DFT results

When Nb substituting for W in Hf$_2$W$_2$C$_3$Si in P6$_3$/mmc, No. 194 (doped with 8.33% niobium) is calculated with LAK, the density of electronic states g(E) within roughly 0.4 eV on either side of the Fermi level is 0.329 states/eV per atom.
We ran GGA-PBEsol on Ti$_2$CoPd(110) surface in P4/mmm, No. 123 (slab thickness = 9.9 Å) and found that its E$_{surf}$ is 2.04 J/m^2.
When the (110) surface of CoPt2Ni in Pmm2 (8.6 Å film) is calculated with HSE, the calculated bandgap energy is 0.00 eV.
We ran TM on a 2D sheet of BiRhBr$_6$ in C2, No. 5 (3 monolayers) and found that its m$_e$* is 4.30 m0.
We ran HSE on Cs$_2$Ca$_2$H$_2$Cl$_3$F in Fmmm, No. 69 and found that its volume is 25.8 Å³ per atom.
When S substituting for Cl (1-fold site) in diaboleite (H$_4$Pb$_2$CuO$_4$Cl$_2$) (1/4 substitution) is calculated with HSE, the a-axis length is 5.914 Å, the unit-cell parameter c is 5.432 Å, the average distance from the dopant atom to the nearest neighboring atom is 2.498 Å and the per-atom volume change ΔV/V$_0$ is -2.247 %.
When neutral interstitial O in BaMg$_2$AgIn in I4mm, No. 107 (calculated in a cell of 45 atoms) is calculated with HSE, the density of electronic states g(E) within roughly 0.4 eV on either side of the Fermi level is 0.572 states/eV per atom.
We ran TM on InAl$_2$N$_3$(100) surface in Imm2, No. 44 (slab thickness = 9.6 Å) and found that its E$_{surf}$ is 2.07 J/m^2.
We ran r2SCAN+D3(BJ) on Se substituting for Br (next to 2 Tl) in Cs$_2$Tl$_3$Br$_5$ in C2/m, No. 12 (1/15 substitution) and found that its total magnetization of the cell is 1 Bohr magnetons and its largest on-site spin moment is 0.429 Bohr magnetons.
We ran HSE on MgAg$_2$Zn in Fm$\bar{3}$m, No. 225 and found that its calculated bandgap energy is 0.00 eV.
When Ge substituting for Ga (site 1 of 4) in Ga$_4$TeSe$_3$ in P6$_3$mc, No. 186 (doped with 12.5% germanium) is calculated with LDA, the calculated energy gap between occupied and unoccupied states is 0.000 eV.
When Cd$_7$BiSe$_8$ in P$\bar{4}$m2, No. 115 (far configuration) is calculated with HSE (remark: doubtful: it includes the strain energy of another functional's geometry), the pair interaction energy (negative = attractive) is 0.012 eV.
When alpha-OsP$_4$ in P2$_1$/c, No. 14 is calculated with r²SCAN, the a-axis length is 4.709 Å, the lattice parameter b is 4.695 Å and the unit-cell parameter c is 7.120 Å.
We ran PBE0 on CsYbS$_2$ in R$\bar{3}$m, No. 166 (remark: 4f levels left out) and found that its calculated widest gap in the density of states around E$_F$ is 3.722 eV and its calculated energy gap between occupied and unoccupied states is 3.722 eV.
We ran MS-B86bl on a neutral Te vacancy (next to 4 Cd) in Cd3Hg2Se2Te3 in Cm (30-atom cell) and found that its calculated widest gap in the density of states around E$_F$ is 0.879 eV and its calculated energy gap between occupied and unoccupied states is 0.879 eV.
When Cu substituting for Si (site 2 of 3) in HP2-SiS$_2$ (1/12 substitution) is calculated with HSE (remark: doubtful: the moment doesn't fit the electron count, so bands are partly filled on this k-mesh), the calculated widest gap in the density of states around E$_F$ is 2.426 eV, the calculated energy gap between occupied and unoccupied states is 0.000 eV, the total magnetization of the cell is 0.500 Bohr magnetons and the largest on-site spin moment is 0.125 Bohr magnetons.
We ran GGA-PBEsol on RuIrPd(11$\bar{2}$0) surface in P3m1, No. 156 (slab thickness = 4.1 Å) and found that its density of electronic states g(E) within roughly 0.2 eV on either side of the Fermi level is 1.540 states/eV per atom.
We ran r²SCAN on Mg substituting for Ru in RuAl$_2$ in I4/mmm, No. 139 (1/9 substitution) and found that its ΔE$_{sub}$ is 3.00 eV.
We ran v2-sregTM on Ba$_2$AuCu(110) surface in Fm$\bar{3}$m, No. 225 (slab thickness = 5.5 Å) and found that its E$_{vac}$ − E$_F$ is 2.28 eV.
When Ti$_6$AuAs$_2$(10$\bar{1}$0) surface in P$\bar{6}$2m, No. 189 (slab thickness = 6.1 Å) is calculated with r²SCAN, the density of electronic states g(E) within roughly 0.2 eV on either side of the Fermi level is 1.504 states/eV per atom.
When a 2D sheet of Hf$_3$TiS$_3$Se$_5$ in Pm, No. 6 (2 monolayers) is calculated with r2SCAN+D3(BJ), the energy of cleavage is 0.38 J/m^2.
When a neutral Te monovacancy (site 2 of 2) in Ag$_5$BiTe$_6$ in C2/m, No. 12 (calculated in a cell of 36 atoms) is calculated with GGA-PBEsol, the density of electronic states g(E) within roughly 0.4 eV on either side of the Fermi level is 0.460 states/eV per atom.
When Pd substituting for Rh (next to 8 Rh and 4 Ru) in Ru$_4$Rh$_5$ in I4/mmm, No. 139 (1/15 substitution) is calculated with rVV10 (remark: doubtful: it includes the strain energy of another functional's geometry), the ΔE$_{sub}$ is 0.20 eV.
We ran r2SCAN+SOC on Nb substituting for Ta (next to 7 Al, 5 Cu, 1 Ta and 3 W) in Ta$_3$WCu$_4$Al$_4$ in Cm, No. 8 (1/9 substitution) and found that its density of electronic states g(E) within roughly 0.4 eV on either side of the Fermi level is 0.392 states/eV per atom.
We ran GGA-PBEsol on Cu2HgGeSTe3 in Cm and found that its density of electronic states g(E) within roughly 0.2 eV on either side of the Fermi level is 0.070 states/eV per atom.
When In substituting for Ag in AgCuAu$_2$Sn$_2$ in C2/m, No. 12 (1/6 substitution) is calculated with GGA-PBEsol, the a-axis length is 5.788 Å, the lattice parameter b is 13.22 Å, the unit-cell parameter c is 6.006 Å, the doped-site bond distance d$_{avg}$, averaged over the 12 nearest neighbours is 2.991 Å and the per-atom volume change ΔV/V$_0$ is 1.846 %.
When CdZnGe2O6 in C2/c is calculated with r²SCAN, the a-axis length is 10.09 Å, the lattice parameter b is 9.828 Å, the unit-cell parameter c is 5.646 Å, the mass per unit volume is 5.303 g/cm³, the mean nearest-neighbour (NN) spacing is 1.817 Å and the β angle of the conventional unit cell is 110.4 deg.
When Al$_2$Ge$_2$O$_7$ in C2/c, No. 15 is calculated with r²SCAN, the volume is 11.5 Å³ per atom. In experiments on it, the volume is 11.39 Å³/atom (diffraction).
When Sc$_4$N$_2$Se$_3$ in C2/m, No. 12 is calculated with r²SCAN, the calculated widest gap in the density of states around E$_F$ is 1.668 eV and the calculated energy gap between occupied and unoccupied states is 1.668 eV.
We ran PBEsol+DMFT on a neutral Ga monovacancy in Mn$_3$Zn$_2$Ga$_2$ in C2/m, No. 12 (calculated in a cell of 28 atoms) and found that its largest long-lived d-shell local moment in the paramagnetic state is 3.066 Bohr magnetons and its maximum instantaneous local moment of a d shell is 3.324 Bohr magnetons.
We ran SevenNet-0 (machine-learned potential) on a neutral Ti-on-Ta antisite in K$_3$TiTa$_2$O$_9$ in P$\bar{3}$m1, No. 164 (relative to the pure elements, supercell of 30 atoms) and found that its formation enthalpy is 2.39 eV.
We ran GGA-PBEsol on a neutral Al-on-Mg antisite in Mg3Al2Se6 in R3 (33-atom cell, from the pure elements) (remark: doubtful) and found that its formation enthalpy is 2.16 eV.